First-principles data

## TiV2 in P63/mmc, (10-10) surface, 4.3 Å film
MEAM (force field) results
γ_surf: 2.80 J m⁻²

## RuRhAlSi in F-43m, cubic
PET-MAD-S 1.6 (machine-learned potential) results
lowest optical-branch frequency at the BZ center (negative for an imaginary mode): 212.2 cm^-1

## Y₂Se₃ in Fddd, orthorhombic, (001)-oriented surface, 12.1-Å-thick slab
GGA-PBEsol results
computed E_gap: 1.55 eV

## Ga₂Al₂P₃As in Cmm2, orthorhombic
r²SCAN results
Debye temperature from elastic wave velocities: 459.5 K

## In2GaAlPAs3 in Fmm2
r²SCAN results
density ρ: 4.872 g/cm3
avg. NN distance rNN: 2.481 Å
lattice parameter along the a axis: 8.246 Å
length of lattice vector b: 8.259 Å
c-axis length: 23.30 Å
mean bond length at the In site for 4-fold coordination: 2.611 Å

## RhNi₄ in I4/m, tetragonal
PBEsol+DMFT results
largest local d moment surviving at long times in the paramagnet: 0.267 Bohr magnetons
largest instantaneous d-electron local moment: 1.233 Bohr magnetons
quasiparticle mass enhancement: 1.867

## MoAlN2 in P3m1, (11-20) surface, 9.0 Å film
GGA-PBEsol results
work function Φ: 3.77 eV

## Fe₂PtPdNi₂ in P4/mmm, tetragonal
r²SCAN results
formation energy per atom: -0.09 eV per atom

## In2S3 in Cm, sheet, 3 layers
TPSS results
remark: doubtful
ionisation energy: 6.26 eV

## CaPtAs in Pmc21, Hf substituting for Ca (next to 4 As and 6 Pt), 1 in 8
GGA-PBEsol results
substitution energy E_sub: 0.79 eV

## SrIr₂SnSb in P4/nmm, tetragonal, (100)-oriented surface, 6.6-Å-thick slab
r²SCAN results
avg. NN distance rNN: 2.732 Å
film thickness measured between the outermost atomic centers: 4.743 Å
minimum distance between any two atoms: 2.525 Å

## Ti₂Ru in Cmcm, orthorhombic, (010)-oriented surface, 6.6-Å-thick slab
r²SCAN results
γ_surf: 2.56 J m⁻²

## Cd2SeTe in P4/nmm, (100) surface, 6.2 Å film
SCAN+rVV10 results
work function Φ: 5.00 eV

## Ta₂W₉Mo in P-3m1, trigonal
PET-MAD-S 1.6 (machine-learned potential) results
lowest optical-branch frequency at the BZ center (negative for an imaginary mode): 72.05 cm^-1

## chalcopyrite ZnSnAs₂, Si_Zn center, substituted fraction x = 1/10
HSE results
computed widest DOS gap near the Fermi level EF: 0.453 eV
computed energy of the lowest unoccupied state relative to the highest occupied state: 0.000 eV
expt.: undoped ZnSnAs2 (I-42d): band gap 0.75 eV

## La₅Ga₂Sn in I4/mcm, tetragonal, Sn_La⁰ center (6-fold site), 32-atom simulation cell, with respect to the elemental phases
HSE results
remark: doubtful: it includes the strain energy of another functional's geometry
defect formation energy: -0.58 eV

## ScPb₂BiO₆ in P2₁/c, monoclinic, Sn_Bi center, substituted fraction x = 1/4
HSE results
computed widest DOS gap near the Fermi level EF: 2.242 eV
computed energy of the lowest unoccupied state relative to the highest occupied state: 0.000 eV

## Nb₅Te₄ in I4/m, tetragonal, Cd_Nb center (12-fold site), substituted fraction x = 1/15
HSE results
substitution energy E_sub: 2.50 eV

## Ti₂Ni in I4/mcm, tetragonal, Nᵢ⁰ center, 24-atom cell, Ni-rich growth conditions
GGA-PBEsol results
remark: doubtful: a label or description may not fit the structure that was computed
defect formation energy: -2.49 eV

## CuCo₂As₂O₈ in P-1, triclinic, (001)-oriented surface, 18.7-Å-thick slab
r2SCAN+rVV10 results
conduction band minimum below the vacuum level: 6.22 eV

## Mn₂Sn₃O₈ in C2/m, monoclinic, (110)-oriented surface, 10.5-Å-thick slab
HSE results
conduction band minimum below the vacuum level: 4.71 eV

## LaRhGa in P-62m, (10-10) surface, 18.4 Å film
MS-PBEl results
density of states within about 0.2 eV of the Fermi energy: 0.749 states/eV per atom

## WMoVSe₆, Mo_Se⁰ center (next to 2 Mo and 1 W) in a sheet, periodic cell with 27 atoms
r²SCAN results
remark: doubtful
ionisation energy: 4.81 eV

## RhSi₃As₂ in P1, triclinic
r²SCAN results
lattice parameter along the a axis: 5.245 Å
length of lattice vector b: 5.694 Å
c-axis length: 7.748 Å

## BaPd₂InAl in P4/nmm, tetragonal
r2SCAN+rVV10 results
computed E_gap: 0.00 eV

## V₂WCr₃ in Cmmm, orthorhombic, (100)-oriented surface, 4.1-Å-thick slab
HSE results
work function Φ: 4.73 eV

## TiVMoCo in P4mm, tetragonal
LDA results
remark: doubtful: it includes the strain energy of another functional's geometry
formation energy per atom: -0.16 eV per atom

## Ti₃NbAl₈ in Cm, monoclinic
r²SCAN results
density ρ: 3.969 g/cm3
avg. NN distance rNN: 2.714 Å
lattice parameter along the a axis: 7.819 Å
length of lattice vector b: 7.969 Å
c-axis length: 6.381 Å
conventional unit-cell parameter β: 107.8 deg

## Mo₃ReS₄Se₄ in P3m1, trigonal, I_Se center (site 3 of 4), substituted fraction x = 1/12
r²SCAN results
remark: doubtful: it includes the strain energy of another functional's geometry
substitution energy E_sub: 1.86 eV

## Sc4ZrZn in P4/mmm, Ag substituting for Zn, 1 in 4
HSE results
density of states within about 0.4 eV of the Fermi energy: 0.873 states/eV per atom

## D03-ordered Fe₃Al, Li_Fe center (next to 8 Fe), substituted fraction x = 1/24
r²SCAN results
density of states within about 0.4 eV of the Fermi energy: 0.724 states/eV per atom
DOS spin polarization near EF: -52.62 %
total spin magnetic moment of the cell: 57.18 Bohr magnetons
maximum spin magnetic moment on a single atom: 2.726 Bohr magnetons

## YAl₃N₄ in Pm-3m, cubic
AM05 results
remark: doubtful: it includes the strain energy of another functional's geometry
formation energy per atom: -0.94 eV per atom